Benchmark for C11H8O3 (P-1)

### Volume
| source | value | notes |
|---|---|---|
| r2SCAN+rVV10 | 9.06 Å³/atom | calculated |
| measured | 9.92 Å³/atom | 273 K, diffraction |